When Ge5 La2 Mn3 (space group Ibam) is calculated with GGA-PBE, the volume is 18.9 Å³/atom. When MgZnSSe (space group P3m1) (+2% biaxial strain in the (0001) plane) is calculated with GGA-PBE, the volume is 24.0 Å³/atom. We ran GGA-PBE on ordered Sc0.5In0.5N (space group R-3m) (under an applied pressure of 8 GPa) and found that its volume is 11.8 Å³/atom. We ran rev-vdW-DF2 on ordered Sn0.75Ge0.25Se2 (space group P-3m1) and found that its volume is 25.4 Å³/atom. Experimentally, unstrained F3 Fe1 Na1 (Cmcm) has a volume of 11.95 Å³/atom (300 K, diffraction). When F3 Fe1 Na1 (space group Cmcm) (+1.5% (010) biaxial strain) is calculated with GGA-PBE, the volume is 12.5 Å³/atom. We ran PET-OMat-S+D3(BJ) (machine-learned potential) on Al1 As2 In2 P1 (space group I-4m2) and found that its volume is 25.5 Å³/atom. When unstrained FeNi (P4/mmm) is measured, the volume is 11.49 Å³/atom (diffraction). We ran EAM (force field) on L10 FeNi (+2% (001) biaxial strain) and found that its volume is 10.4 Å³/atom. Experimentally, PbTiO3 (P4mm) has a volume of 12.63 Å³/atom (diffraction). When cubic perovskite PbTiO3 is calculated with GGA-PBE, the volume is 12.5 Å³/atom. When C1 N5 Ti6 (space group P2/m) is calculated with GFN1-xTB (tight binding), the volume is 9.3 Å³/atom. We ran MACE-MPA-0 (machine-learned potential) on Au1 In1 Se2 (space group P3m1) and found that its volume is 30.0 Å³/atom. We ran r²SCAN on ordered AlAs0.5P0.5 (space group P-4m2) (uniaxially strained by -1% along [110]) and found that its volume is 21.6 Å³/atom. When NbP (space group I41md) is calculated with PET-MAD-S 1.6 (machine-learned potential), the volume is 16.0 Å³/atom. When Si3CGe2 (space group Imm2) (+1% uniaxial strain along [010]) is calculated with GFN1-xTB (tight binding), the volume is 18.3 Å³/atom. We ran AM05 on defect chalcopyrite ZnGa2S4 (-1% (001) biaxial strain) and found that its volume is 20.5 Å³/atom. When Mg2 O3 Zn1 (space group P-3m1) (-2.4% (0001) biaxial strain) is calculated with r²SCAN, the volume is 9.1 Å³/atom. Measurements on Nb1 O4 Y1 (C2/c) find a volume of 12.22 Å³/atom (diffraction). When Nb1 O4 Y1 (space group Cmmm) is calculated with MACE-MPA-0 (machine-learned potential), the volume is 13.8 Å³/atom. When Cd1 S3 Zn2 (space group P3m1) (uniaxially strained by +1.5% along [11-20]) is calculated with CHGNet 0.3.0 (machine-learned potential), the volume is 22.3 Å³/atom. We ran PET-OMAD-S (machine-learned potential) on As2 Ir1 Mg1 (space group R3m) and found that its volume is 23.2 Å³/atom. When Se3 Sn2 Te3 V1 (space group P3m1) is calculated with PBE+D3(BJ), the volume is 25.6 Å³/atom. When MgCd2Se3 (space group P21) (+1% uniaxial strain along [010]) is calculated with GGA-PBEsol (remark: doubtful: it relaxed to a cell whose proportions differ from the given one's by over 8%), the volume is 27.5 Å³/atom. When Hg1 S3 Se2 Zn4 (space group R3m) is calculated with MACE-MPA-0 (machine-learned potential), the volume is 22.8 Å³/atom. We ran r²SCAN on zinc-blende AlP (space group F-43m) and found that its volume is 20.5 Å³/atom. In the lab, SiC (R3m) shows a volume of 10.33 Å³/atom (diffraction). We ran SCAN on rock-salt SiC (space group Fm-3m) and found that its volume is 8.2 Å³/atom. When ordered Ti0.5Zr0.5O2 (space group P-4m2) is calculated with SevenNet-0 (machine-learned potential), the volume is 10.9 Å³/atom.